Ge3Si [Cm], +3% biaxial strain in the (001) plane
functional: GGA-PBEsol
cell volume per atom: 23.1 Å³/atom

2H-SiC [P6_3mc], +1.5% biaxial strain in the (0001) plane
functional: PET-OMat-S (machine-learned potential)
cell volume per atom: 10.8 Å³/atom
experiment: unstrained SiC (P63mc): volume 10.34 Å³/atom (diffraction)

Al2PtTi3Hf3 [Amm2]
functional: RPBE
cell volume per atom: 19.2 Å³/atom

Ga3InB4O12 [R32]
functional: MACE-MPA-0+D3(BJ) (machine-learned potential)
cell volume per atom: 9.6 Å³/atom

niccolite (NiAs)
functional: AM05
cell volume per atom: 14.0 Å³/atom
experiment: volume 14.07 Å³/atom (diffraction)

Ti3NbSi8 [Amm2]
functional: r²SCAN
cell volume per atom: 14.4 Å³/atom

HfSi2O6 [C222]
functional: GGA-PBEsol
cell volume per atom: 17.2 Å³/atom

Al8Mn4Sc [I4/mmm]
functional: GGA-PBEsol
cell volume per atom: 13.9 Å³/atom
experiment: volume 14.99 Å³/atom (diffraction)

Ga2Al4PNAs4 [C222]
functional: SevenNet-0 (machine-learned potential)
cell volume per atom: 20.3 Å³/atom

SnInCu [I4mm]
functional: r²SCAN
cell volume per atom: 20.8 Å³/atom

CaF2-type NiSi2, +1.5% biaxial strain in the (001) plane
functional: AM05
cell volume per atom: 13.1 Å³/atom
experiment: unstrained NiSi2 (Fm-3m): volume 13.17 Å³/atom (diffraction)

Al2Ni3Ti3 [Pm], -1% uniaxial strain along [001]
functional: MEAM (force field)
cell volume per atom: 13.8 Å³/atom

Ni3CoSi4 [Pm]
functional: GFN1-xTB (tight binding)
remark: doubtful: it relaxed to a cell whose proportions differ from the given one's by over 8%
cell volume per atom: 13.3 Å³/atom

CuAgRbBr4 [P4_2/mmc]
functional: r²SCAN
cell volume per atom: 35.0 Å³/atom

Mo3W4 [Fmm2], -1% biaxial strain in the (001) plane
functional: EAM (force field)
cell volume per atom: 15.6 Å³/atom

MoSTe [R3m]
functional: optB88-vdW
cell volume per atom: 22.3 Å³/atom

PtAu [P4/mmm], +0.5% biaxial strain in the (110) plane
functional: EAM (force field)
cell volume per atom: 17.1 Å³/atom

C3Si [P-4m2], +1% biaxial strain in the (001) plane
functional: Tersoff (force field)
cell volume per atom: 8.9 Å³/atom

Ca5As3H [P6_3/mcm], -2% biaxial strain in the (0001) plane
functional: GGA-PBE
cell volume per atom: 22.6 Å³/atom

InKP2S7 [C2], -1.5% biaxial strain in the (010) plane
functional: MACE-MPA-0 (machine-learned potential)
cell volume per atom: 26.0 Å³/atom
experiment: unstrained InKP2S7 (C2): volume 24.74 Å³/atom (diffraction)

Li2O [Fm-3m], +3.6% biaxial strain in the (001) plane
functional: GGA-PBE
cell volume per atom: 8.8 Å³/atom
experiment: unstrained Li2O (Fm-3m): volume 8.22 Å³/atom (diffraction)

Al2O3 [R3m]
functional: GGA-PBE
cell volume per atom: 9.4 Å³/atom
experiment: Al2O3 (R-3c): volume 8.48 Å³/atom (diffraction)

Al3Ga2P5 [C2]
functional: GGA-PBEsol
cell volume per atom: 20.3 Å³/atom

PtLi8O6 [R-3], at 2.5 GPa
functional: PET-OMat-S (machine-learned potential)
cell volume per atom: 8.5 Å³/atom

TiHfN2 [P-6m2]
functional: CHGNet 0.3.0 (machine-learned potential)
cell volume per atom: 10.7 Å³/atom

Zn2SeTe [Pmc2_1]
functional: GGA-PBE
cell volume per atom: 26.3 Å³/atom

SnHfS4 [R-3m]
functional: SevenNet-0 (machine-learned potential)
cell volume per atom: 21.1 Å³/atom

NbTaLi2O6 [P4/m], at 6 GPa
functional: GGA-PBE
cell volume per atom: 11.1 Å³/atom

Ga4TeSe2S [P3m1]
functional: SevenNet-l3i5+D3(BJ) (machine-learned potential)
cell volume per atom: 25.5 Å³/atom

PtPd2NiSi4 [P4mm], -1.2% biaxial strain in the (001) plane
functional: MACE-MPA-0 (machine-learned potential)
cell volume per atom: 13.5 Å³/atom

ZrN [P6_3/mmc], -4.5% biaxial strain in the (0001) plane
functional: GGA-PBEsol
cell volume per atom: 11.1 Å³/atom
experiment: unstrained ZrN (Fm-3m): volume 11.99 Å³/atom (diffraction)

CoTa2C2 [P4/mnc]
functional: GGA-PBE
cell volume per atom: 10.6 Å³/atom